compound, space group, case, theory, remark, V/N [A^3/atom], measured
RbFeTe2, C2/c, -, GAM, -, 39.0, -
LN-type ZnSnO3, -, +3% biaxial strain in the (11-20) plane, DFT-PBEsol, -, 11.6, -
Ga2Al2AsP2Sb, Cmm2, -, GFN1-xTB (tight binding), -, 23.2, -
CaAl2S4, #111, -, HSE12, -, 24.8, -
ordered Ba0.5Sr0.5Si2, #216, -, MS-PBEl, -, 24.8, -
GeTe2, #164, -, MACE-MPA-0 (machine-learned potential), -, 27.8, -
HfSnPt2Se8, #10, +2.4% uniaxial strain along [100], rVV10, -, 24.5, -
CsYS2, #166, -, SCAN, -, 29.0, -
BaZn2Ni, R3m, -, DFT-PBEsol, -, 21.7, -
Ti6NbV2Zn3, #65, -, DFT-r2SCAN, -, 15.7, -
BaCdF4, #36, -, WC, doubtful: this method may have relaxed the cell to another structure than the given one, 16.1, -
MgZr2Rh, #99, at 1.5 GPa, optB88-vdW, -, 19.3, -
PbAl2ZrO6, #164, -, DFT-PBEsol, -, 12.1, -
K2Tl2Se3S, #42, -, PET-OMAD-S (machine-learned potential), -, 27.7, -
ordered GaP0.75Sb0.25, #156, -, DFT (LDA), -, 21.4, -
AuAlO2, #33, -, DFT-HSE06, -, 15.6, -
Pb2Sn2HgTe5, #8, -, r²SCAN+SOC, -, 33.7, -
Ca6S5Te, #12, -, DFT-r2SCAN, -, 24.6, -
VGeP, #107, -, DFT (LDA), -, 12.9, -
ZrTiPd, #123, -, r²SCAN+SOC, -, 18.0, -
Li2O, #136, started as Pnnm, DFT-PBEsol, -, 9.4, Li2O (Fm-3m): volume 8.23 Å³/atom (diffraction)
Be2CdHgSe4, #82, -, PET-OMat-S+D3(BJ) (machine-learned potential), -, 21.9, -
BaCaIrAgN, #74, -, MACE-MPA-0 (machine-learned potential), -, 23.3, -
Ba3SSe2, #164, -, MACE-MPA-0+D3(BJ) (machine-learned potential), -, 34.9, -
BiTe3, #123, -, DFT-r2SCAN, -, 33.1, -
ordered Sr0.5Ca0.5O, #123, -, DFT-r2SCAN, -, 15.6, -
PtNiSi, #156, +3.6% uniaxial strain along [1-100], r²SCAN+SOC, -, 13.5, -
Sc4AsSb3, Cmmm, -, DFT-HSE06, -, 24.0, -
Ta2Si3C5, #156, -2.25% uniaxial strain along [0001], MS-B86bl, -, 11.8, -
TaW3Mo4, Pmmm, +0.75% biaxial strain in the (100) plane, DFT-r2SCAN, -, 16.1, -
ScTiP2, #166, at 5 GPa, MACE-MPA-0 (machine-learned potential), -, 16.1, -
ordered GeS0.6Se0.4, #71, -, MACE-MPA-0 (machine-learned potential), -, 21.3, -